Computed values

[rVV10] ordered In₀.₇₅Ga₀.₂₅Se₀.₇₅S₀.₂₅ [#160], at 3 GPa: volume = 26.4 Å³/atom
[DFT-HSE06] ordered Sc₀.₇₅In₀.₂₅N [#139], +2% uniaxial strain along [001], other dimensions held: calculated band gap = 1.61 eV
[LDA (VWN)] Cu₂ZnI₂Cl₂ [#35]: calculated band gap = 1.36 eV
[r2SCAN+D3(BJ)-ATM] N [#20], at 1 GPa: volume = 17.8 Å³/atom
[rev-vdW-DF2] HfSeH₂ [#166]: electron effective mass = 0.45 m_e
[DFT-r2SCAN] Be₂C₃ [#58], +3.6% uniaxial strain along [010], other dimensions held: calculated smallest direct gap = 2.405 eV
[DFT-PBEsol] CaBe₂N₂ [#140]: calculated smallest direct gap = 2.530 eV
[WC] BaCa₂Ta₂O₈ [#160] (remark: doubtful): hole mass (harmonic mean over directions) = 2.580 m_e
[DFT-r2SCAN] RuCoGa₂ [#123]: resistivity at 300 K = 5.1 μΩ cm
[DFT-HSE06] GaGeSb [#164]: lowest optical phonon at the zone centre (negative if imaginary) = 44.85 cm⁻¹
[rMS-RPBEl] MgZn4O5 [I4/mmm], -0.75% biaxial strain in the (100) plane: calculated band gap = 1.43 eV [experiment: Mg0.2Zn0.8O (wurtzite, P63mc): band gap 3.58 eV (film, 300 K, UV-Vis transmittance and reflectance)]
[HSE03+SOC] Al₄NSb₃ [#121], +1.5% uniaxial strain along [110]: calculated smallest direct gap = 0.622 eV, energy relative to the unstrained cell = 1.645 meV/atom, uniaxial stress, positive in tension = 1.524 GPa
[PBE0] MgS [F-43m]: calculated band gap = 5.24 eV
[DFT-PBEsol] Ca2VO4 [I4/mmm], on the lattice of Sr2VO4: lowest optical phonon at the zone centre (negative if imaginary) = 61.35 cm⁻¹
[PET-OMat-S (machine-learned potential)] CaMnCoP₂ [#119]: lowest optical phonon at the zone centre (negative if imaginary) = 181.8 cm⁻¹
[PET-MAD-S 1.6 (machine-learned potential)] TiMo₂Ru [#139]: elastic constant C44 = 71.30 GPa, Poisson's ratio (Hill average) = 0.292, longitudinal speed of sound in a polycrystal = 5.602 km/s, transverse speed of sound in a polycrystal = 3.035 km/s, elastic Debye temperature = 406.2 K